DFT-LDA run on K2PtCl6-type rubidium hexachlorotellurate(IV), (111) facet, t_film = 6.1 Å finished: computed electronic band gap = 2.61 eV [experiment: bulk Rb2TeCl6 (Fm-3m): optical gap = 2.38 eV (300 K, diffuse reflectance)]
HSE06@PBE run on BiSb3Te6, nanosheet finished: computed electronic band gap = 1.13 eV
HSE06@PBE run on Ga5InSe4S2 [Cm], nanosheet, thickness 1 layer finished: computed electronic band gap = 2.83 eV
WC run on alpha-Sn [Fd-3m], (110) surface, 4.7 Å film, hydrogen-capped finished: computed electronic band gap = 1.41 eV [experiment: bulk Sn (Fd-3m): band gap = 0 eV (at an unstated temperature)]
DFT (PBE) run on SnCd2Li4GeS8 [Pm] finished: computed electronic band gap = 2.20 eV
DFT (PBE) run on Mo2ZrHfC4 [C2/m], (010) facet, t_film = 6.3 Å finished: computed electronic band gap = 0.00 eV
HSE06+D3(BJ) run on ordered Mg0.5Zn0.5Br2 [P2/m], nanosheet, thickness 1 layer finished: computed electronic band gap = 4.85 eV
PW91 run on YNbO4 [P2/c], (001) surface, 13.1 Å film finished: computed electronic band gap = 3.32 eV [experiment: bulk YNbO4 (C2/c): band gap = 4.1 eV]
r2SCAN meta-GGA run on rutile chromium(IV) oxide, (001) facet, t_film = 5.8 Å finished: computed electronic band gap = 1.04 eV
rSCAN run on hawleyite (cadmium(II) sulfide), (110) facet, t_film = 4.2 Å finished: computed electronic band gap = 2.43 eV [experiment: bulk CdS (sphalerite, F-43m): band gap = 2.42 eV (298 K)]
DFT (PBEsol) run on MoTi, thin film exposing the (010) face, ~12 Å slab cut parallel to {110} of the cubic parent structure, with Al occupying the outermost Ti sites finished: computed electronic band gap = 0.00 eV
r2SCAN meta-GGA run on MoGaAs [I4mm], (100) surface, 4.9 Å film finished: computed electronic band gap = 0.00 eV